When HfZrTiSiO8 in I-4m2 (+1.6% biaxial strain in the (001) plane) is calculated with GGA-PBE, the lattice constant a is 6.852 Å, the lattice constant c is 6.152 Å, the density is 5.447 g/cm³, the mean distance to the nearest neighbour is 1.805 Å, the shortest distance from Ti to its first shell of neighbours is 1.807 Å and the longest distance from Ti to its first shell of neighbours is 1.807 Å.
When VNb2TaO8 in P2/m (-1% strain applied along the [100] axis) is calculated with GGA-PBE, the uniaxial stress, positive in tension is -1.128 GPa.
When 3R-WS2 in R3m is calculated with optB88-vdW (remark: without LO-TO splitting), the highest zone-center phonon frequency is 424 cm-1. Experiment gives WS2 (P63/mmc) a highest zone-centre phonon of 438 cm⁻¹ (at 300 K, by infrared reflectance, on a pressed pellet).
We ran GGA-PBEsol on La2ScRuO6 in P4/mmm (under an applied pressure of 1.5 GPa) and found that its lattice constant a is 3.956 Å, its lattice constant c is 7.943 Å, its density is 6.943 g/cm³, its mean distance to the nearest neighbour is 2.134 Å, its shortest distance from Ru to its first shell of neighbours is 1.960 Å and its longest distance from Ru to its first shell of neighbours is 1.978 Å.
We ran DFT-LDA on ordered Ge0.375Si0.625 in Cm (+1% strain applied along the [100] axis) and found that its hole mass (harmonic mean over directions) is 0.169 m_e, its energy relative to the unstrained cell is 1.080 meV/atom and its uniaxial stress, positive in tension is 1.671 GPa.
When ordered GaTe0.5Se0.5 in R-3m is calculated with SCAN, the density of states within about 0.2 eV of the Fermi level is 0.384 states/eV per atom.
We ran GGA-PBE on AgInSeS in I212121 (-1% (010) biaxial strain) and found that its volume is 26.8 Å³/atom.
When IrO2 in P42/mnm is calculated with MACE-MPA-0 (machine-learned potential), the shear modulus (Hill average) is 81.32 GPa, the Young's modulus (Hill average) is 220.6 GPa, the elastic constant C11 is 288.2 GPa, the elastic constant C12 is 250.5 GPa, the elastic constant C13 is 192.9 GPa and the elastic constant C33 is 480.1 GPa.